First-principles data

Within PBEsol, MgZnTe2 (P-4m2) is found to have a frequency of the lowest Γ-point optical mode (negative values denote imaginary frequencies) of 52.73 cm⁻¹, a relative permittivity ε_r (electronic contribution, averaged over directions) of 7.162 and a long-wavelength index of refraction (isotropic average) of 2.676.

Within r2SCAN, Mg8S4Se3Te (P3m1) is found to have an average volume per atom of 25.2 Å³/atom.

monoclinic ordered TiSi0.5Ge0.5 (C2/m) (-1.2% biaxial strain in the (001) plane) was studied in PBE+SOC, where its calculated band gap equals 0.00 eV.

Within GFN1-xTB (tight binding), TiS2 (P-3m1) (+3% biaxial strain in the (0001) plane, other dimensions held) (remark: doubtful: it relaxed to a cell whose proportions differ from the given one's by over 8%; without LO-TO splitting) is found to have a maximum zone-center phonon frequency (no LO-TO splitting) of 297 cm⁻¹.

A15 Nb3Pt (Pm-3n) (at 6 GPa) was studied in PET-OMat-S (machine-learned potential), where its average volume per atom equals 17.1 Å³/atom. In the lab, Nb3Pt (Pm-3n) at ambient pressure shows a volume of 17.16 Å³/atom (diffraction).

Within PBE, orthorhombic TiSiO4 (titanium orthosilicate) (Pnc2) (-3% biaxial strain in the (001) plane, other dimensions held) is found to have an orientationally averaged effective hole mass (harmonic average) of 1.671 m₀, a ΔE vs. the undeformed cell of 37.10 meV/atom and a mean biaxial stress (tension positive) of -22.16 GPa.

Within SevenNet-0 (machine-learned potential), monoclinic ordered Sn0.4Si0.6 (Cm) (+1% biaxial strain in the (001) plane) is found to have an average volume per atom of 26.1 Å³/atom.

Within r2SCAN, orthorhombic Na2 O2 Pt1 (Immm) (+1% uniaxial strain along [001]) (remark: without LO-TO splitting) is found to have a maximum zone-center phonon frequency (no LO-TO splitting) of 554 cm⁻¹.

MgSnAs2 (R3m) (-3% uniaxial strain along [0001]) was studied in PBE, where its mean transverse strain ε_trans equals 0.621 %.

hexagonal Ga1 Ge1 Li1 (P6_3mc) (+2% biaxial strain in the (0001) plane) was studied in PBEsol, where its lattice strain Δd/d_0 of the (0001) planes equals -0.699 %.

pyrochlore Cd2Re2O7 was studied in PBE (remark: doubtful: it includes the strain energy of another functional's geometry), where its formation enthalpy equals -1.29 eV/atom.

Within PBE0@PBE, trigonal Al1 Ga5 P6 (P3m1) is found to have a calculated band gap of 2.80 eV.